Computed values

| compound | symmetry | system | theory | remark | result | measured |
|---|---|---|---|---|---|---|
| HfZrSn2N4Cl4 | - | sheet | HSE06 | - | ionisation energy 7.82 eV | - |
| Si7Ge | P-43m | - | PET-OMat-S (machine-learned potential) | - | shear modulus (VRH average) 58.84 GPa; Young's modulus E in the Hill approximation 143.1 GPa; enthalpy of mixing ΔH<sub>mix</sub> with respect to pure Fd-3m silicon and Fd-3m germanium 7.962 meV/atom; Voigt-Reuss-Hill Poisson ratio ν<sub>VRH</sub> 0.215; Vickers hardness (empirical model) 8.885 GPa; v<sub>L</sub> (polycrystal) 7.765 km/s | - |
| lead bromide | Cmce, orthorhombic | atomically thin sheet, 2 ML | PBE | - | E<sub>vac</sub> − E<sub>CBM</sub> 4.25 eV | - |
| Ga<sub>4</sub>InAs<sub>2</sub>P<sub>3</sub> | P1, triclinic | - | PBE | - | CBM effective mass 0.07 m_0 | - |
| ZnPbS<sub>2</sub> | P6<sub>3</sub>mc, hexagonal | neutral lead monovacancy, 32-atom supercell, referenced to the pure elements | rev-vdW-DF2 | - | defect formation enthalpy ΔH<sub>f</sub> 2.65 eV | - |
| CdNa<sub>2</sub>Cl<sub>4</sub> | Pbam, orthorhombic | neutral chlorine self-interstitial, cell size N<sub>atoms</sub> = 28 | PBEsol | - | largest displacement of a host atom 0.280 Å | - |
| zincblende gallium antimonide | F-43m, cubic | substitutional tin on the gallium site, dopant: Sn, 12.5% | LDA | - | calculated occupied-unoccupied gap 0.000 eV | - |
| MoNi | - | (101) film, about 11 Å thick ({111} on the underlying cubic axes), with Ag for the outermost Ni | PBEsol | - | work function Φ 5.18 eV | - |
| CuNi3Al4 | Im-3m | - | PBE | - | bulk elastic modulus 150 GPa | - |
| ordered Sn<sub>0.5</sub>Si<sub>0.5</sub>O<sub>2</sub> | P-42<sub>1</sub>m, tetragonal | - | PET-OMat-S (machine-learned potential) | - | volume per atom 10.2 A^3/atom | - |
| LaSi<sub>2</sub>NbO<sub>8</sub> | I-4m2, tetragonal | (100) facet, 3.5 Å slab | HSE06@PBE | - | calculated bandgap 3.41 eV | - |
| orthorhombic silicon diselenide | - | neutral silicon monovacancy, 36-atom host supercell, Si-rich regime | SevenNet-l3i5+D3(BJ) (machine-learned potential) | - | defect formation enthalpy ΔH<sub>f</sub> 3.01 eV | - |
| TaNb3O10 | Cm | - | PBE | doubtful: it includes the strain energy of another functional's geometry | Ta<sub>2</sub>O<sub>5</sub>–Nb<sub>2</sub>O<sub>5</sub> mixing energy (Cmmm endmembers as reference) -0.459 meV/atom | - |
| Pd<sub>6</sub>Ba<sub>3</sub>P<sub>3</sub>Sb<sub>2</sub>As | Cm, monoclinic | - | PBEsol | - | mean As–neighbor distance (5 nearest neighbors) 2.578 Å; mean Sb–neighbor distance (5 nearest neighbors) 2.711 Å | - |
| TiHfGe<sub>2</sub>Si<sub>2</sub> | C2, monoclinic | - | TPSS | - | near-Fermi-level density of states (DOS, window half-width ≈ 0.4 eV) 0.335 states/eV per atom | - |
| SnSi<sub>2</sub>Ge<sub>3</sub> | Imm2, orthorhombic | (010) facet, 12.1 Å thick hydrogen-passivated film | PBE0@PBE | - | calculated E<sub>g</sub> (direct) 1.875 eV | - |
| Sb<sub>2</sub>SeTe<sub>2</sub> | - | atomically thin sheet, +1.2% in-plane biaxial strain | HSE06 | - | ionisation energy 5.50 eV | - |
| NaCoF4 | Cmmm | (010) surface, 14.2 Å film | PBEsol | - | magnetic moment per atom 0.67 μ_B/atom | - |
| TiCo | Pm-3m, cubic | - | PET-OMat-S (machine-learned potential) | - | ΔH<sub>f</sub> -0.40 eV/atom | formation enthalpy -82.6 kJ/mol (298 K, direct synthesis calorimetry) |
| MoVN<sub>2</sub> | P-3m1, trigonal | substitutional tungsten on the molybdenum site (site 2 of 2), sublattice concentration 1/8 | PBE | - | lattice parameter a 5.621 Å; lattice constant c 5.508 Å; average nearest-neighbor distance at the 6-coordinate dopant site 2.103 Å; volume change per atom 0.097 % | - |
| antifluorite lithium sulfide | - | - | HSE06@PBE | - | calculated bandgap 4.32 eV | - |
| Ca<sub>2</sub>SbCl | P3m1, trigonal | - | PBEsol | - | bulk elastic modulus 30 GPa | - |
| Be2Zn3CdTe6 | P1 | - | PBEsol | - | bulk elastic modulus 51 GPa | - |
| TaNbN2 | P-6m2 | Hf substituting for Nb, 1 in 9 | PBE | doubtful | near-Fermi-level density of states (DOS, window half-width ≈ 0.4 eV) 0.162 states/eV per atom | - |
| Cr2ICl5 | - | sheet | revPBE | - | largest local spin magnetic moment μ<sub>spin</sub> 3.201 Bohr magnetons | - |
| ZrHfSi<sub>2</sub>S<sub>2</sub> | Imma, orthorhombic | - | PW91 | doubtful: it includes the strain energy of another functional's geometry | ZrSiS–HfSiS mixing energy (P4/nmm endmembers as reference) -0.113 meV/atom | - |
| KSc3VP4 | P-43m | neutral K vacancy, 36-atom cell, from the pure elements | revPBE | doubtful: it includes the strain energy of another functional's geometry | defect formation enthalpy ΔH<sub>f</sub> 1.27 eV | - |
| Sn<sub>3</sub>SrBa<sub>2</sub>O<sub>9</sub> | P-3m1, trigonal | substitutional chlorine on the oxygen site (4-fold site), sublattice concentration 1/18 | SevenNet-l3i5 (machine-learned potential) | - | energy of substitution 2.31 eV | - |
| HgZn7S6Te2 | P3m1 | neutral Zn vacancy (site 1 of 7), 48-atom cell, from the pure elements | PET-OMAD-S (machine-learned potential) | - | defect formation enthalpy ΔH<sub>f</sub> 2.07 eV | - |
| gallium arsenide | P3m1, trigonal | neutral gallium monovacancy, cell size N<sub>atoms</sub> = 36 | HSE06 | - | total spin magnetic moment of the cell 1 Bohr magnetons; largest local spin magnetic moment μ<sub>spin</sub> 0.125 Bohr magnetons | - |
| wurtzite lithium bromide | P6<sub>3</sub>mc, hexagonal | (10-10) facet, 3.6 Å slab | PET-MAD-S 1.6+D3(BJ) (machine-learned potential) | - | surface energy σ 0.24 J/m2 | - |
| Hf1 Nb1 O4 | P4/mmm, No. 123 | (101) slab, slab thickness = 8.7 Å | PET-OMat-S (machine-learned potential) | - | surface energy σ 0.87 J/m2 | - |